According to PET-OMat-S (machine-learned potential), AlNi (P2$_1$3, No. 198) has a volume of 12.3 Å³/atom. As measured, AlNi (Pm-3m) has a volume of 11.96 Å³/atom (diffraction). At the SevenNet-l3i5 (machine-learned potential) level, SnSi3 (Fmm2) (-1.5% biaxial strain in the (010) plane) shows an elastic strain energy of 3.981 meV atom⁻¹ and a mean in-plane stress σ$_∥$ (positive = tensile) of -1.731 GPa. At the GGA-PBEsol level, pyrite-type SnO$_2$ shows a volume of 11.2 Å³/atom. Experimentally, SnO2 (P42/mnm) has a volume of 11.91 Å³/atom (diffraction). According to MACE-MPA-0 (machine-learned potential), Cu$_4$As$_2$Se (P-6m2, No. 187) has a volume of 19.3 Å³/atom. At the HSEsol level, OsTl$_2$Br$_6$ (Fm-3m, No. 225) shows a calculated bandgap energy of 0.00 eV. At the PBE0@PBE level, MgSiO$_3$ (R32, No. 155) shows a calculated bandgap energy of 7.85 eV. In experiments on MgSiO3 (enstatite, Pbca), the band gap is 8.8 eV (300 K, normal-incidence specular reflectance). According to SevenNet-0 (machine-learned potential), ordered Ga$_{0.75}$Al$_{0.25}$As (P3m1, No. 156) (+1.5% biaxial strain in the (0001) plane) has an elastic strain energy of 3.887 meV atom⁻¹ and a mean in-plane stress σ$_∥$ (positive = tensile) of 1.703 GPa. According to PET-OMat-S (machine-learned potential), Ni$_5$RuFeMn (Pmm2, No. 25) has a G$_{Hill}$ of 92.25 GPa, an isotropic Young's modulus in the Voigt–Reuss–Hill (VRH) scheme of 234.6 GPa, a Voigt-Reuss-Hill Poisson ratio ν$_{VRH}$ of 0.271, a speed of sound (longitudinal, polycrystalline) of 5.680 km s⁻¹, a speed of sound (shear waves, polycrystal) of 3.182 km s⁻¹ and a Debye temperature derived from elastic moduli of 467.0 K. At the r²SCAN level, TlCsCl$_3$ (Fm-3m, No. 225) (+1% uniaxial strain along [110]) shows an elastic strain energy of 0.079 meV atom⁻¹ and a uniaxial stress (+ tensile, − compressive) of 0.121 GPa. At the GGA-PBEsol level, Co$_3$Cu$_3$O$_8$ (R-3m, No. 166) shows a calculated density of 6.162 g/cm3, a ⟨d$_{NN}$⟩ of 1.864 Å, an a-axis length of 5.693 Å, a c of 14.27 Å and an average of the 6 shortest interatomic distances from the Cu site of 2.016 Å. At the GGA-PBE level, ordered Ge$_{0.7}$Si$_{0.3}$ (R3m, No. 160) (+1.6% biaxial strain in the (10-10) plane) shows a volume of 23.4 Å³/atom. According to SevenNet-0 (machine-learned potential), NiCo$_2$RuSi$_8$ (Cm, No. 8) (remark: doubtful: it relaxed to a cell whose proportions differ from the given one's by over 8%) has a formation enthalpy of -0.45 eV/atom. At the GGA-PBE level, PbZnSeTe (R3m) (remark: without LO-TO splitting) shows a highest Γ-point phonon frequency of 190 1/cm. According to EAM (force field), Fe$_3$Mo$_5$Zr$_4$ (C2/m, No. 12) (-1% uniaxial strain along [010]) has an elastic strain energy of 1.187 meV atom⁻¹ and a uniaxial stress (+ tensile, − compressive) of -2.340 GPa. According to GGA-PBEsol, ordered GaP$_{0.5}$Sb$_{0.5}$ (R3m, No. 160) (at 8 GPa) (remark: without LO-TO splitting) has a highest Γ-point phonon frequency of 385 1/cm. At the TASK level, cubic K2PtBr6 (Fm-3m) (+1.2% shear strain between [110] and [001]) shows a calculated bandgap energy of 1.70 eV. According to GGA-PBE, TiVSi (F-43m, No. 216) has a total magnetic moment per atom of 1.15 μB per atom. At the r²SCAN level, Sc$_2$YLuO$_6$ (Imm2, No. 44) shows a reciprocal of the direction-averaged inverse hole effective mass of 1.154 mₑ. According to GGA-PBE, Y2Fe17B3 (R-3m) has a volume of 12.4 Å³/atom. According to rSCAN, Ga3AlO6 (Cm) (+1.5% shear strain between [100] and [010]) has a reciprocal of the direction-averaged inverse hole effective mass of 3.402 mₑ. According to GGA-PBE, MoTiC$_2$ (R-3m, No. 166) has a volume of 10.2 Å³/atom. At the GGA-PBEsol level, a 2D slab of ordered TiSe$_{0.25}$S$_{1.75}$ (-1.5% uniaxial strain along a shortest lattice vector) (remark: doubtful: the cells may differ in a second way, such as a distortion that only some of them made, so their differences needn't come from the stated change) shows a ⟨d$_{NN}$⟩ of 2.380 Å, a shortest bond length from Se to its first coordination sphere of 2.513 Å, a maximum first-shell Se–neighbour separation r$_{max}$ of 2.617 Å and a lateral strain ε$_{lat}$ (in-plane) of 0.292 %. According to GGA-PBEsol, a 2D slab of PtSSe (remark: doubtful) has a CBM depth below vacuum of 4.83 eV. At the HSE level, Ga$_2$Al$_3$YN$_6$ (P3m1, No. 156) (-3.6% biaxial strain in the (0001) plane) (remark: doubtful: the step to a band edge, which was taken from another method's bands, may not hold here) shows a calculated lowest direct band-gap energy E$_{dir}$ of 1.453 eV. According to r²SCAN, VCs$_2$O$_3$F (Pnma, No. 62) has a largest local magnetic moment (spin contribution) of 0.000 μB. At the HSE level, a sheet of PbIn2Te4 (on the lattice of PbBi2Te4) shows a CBM depth below vacuum of 5.26 eV. According to GGA-PBE, 4H-SiC (P6$_3$mc, No. 186) (at 5 GPa) has an a-axis length of 3.071 Å, a c of 10.05 Å, a calculated density of 3.244 g/cm3, a ⟨d$_{NN}$⟩ of 1.880 Å, a shortest bond length from C to its first coordination sphere of 1.879 Å and a maximum first-shell C–neighbour separation r$_{max}$ of 1.890 Å. Experimentally, SiC (4H, P63mc) at ambient pressure has a = 3.08 Å (may contain about 1 at% Al, X-ray diffraction). Experimentally, SiC (mixed 4H and 6H, P63mc) at ambient pressure has a density of 3.21 g/cm³ (ceramic, sintered with 1.5 wt% C added, about 0.6 wt% O in powder). At the rVV10 level, MoTi$_2$HfSi$_8$ (Pm, No. 6) (remark: doubtful: it includes the strain energy of another functional's geometry) shows a formation enthalpy of -0.31 eV/atom. At the PET-MAD-S 1.6 (machine-learned potential) level, ordered Hf$_{0.75}$Zr$_{0.25}$O$_2$ (P-4m2, No. 115) (-0.5% biaxial strain in the (100) plane) shows a volume of 11.1 Å³/atom. According to GFN1-xTB (tight binding), β-HgCu$_2$I$_4$ (I-42m, No. 121) (-2.4% uniaxial strain along [110]) has a volume of 33.0 Å³/atom. As measured, unstrained HgCu2I4 (I-42m) has a volume of 32.45 Å³/atom (diffraction). According to MACE-MPA-0 (machine-learned potential), PbBaSO$_6$ (F-43m, No. 216) (remark: without LO-TO splitting) has a highest Γ-point phonon frequency of 645 1/cm. At the PET-OMAD-S (machine-learned potential) level, CdBe$_2$LiGe (P4/nmm, No. 129) shows a lowest optical-branch frequency at the BZ center (negative for an imaginary mode) of 58.48 1/cm.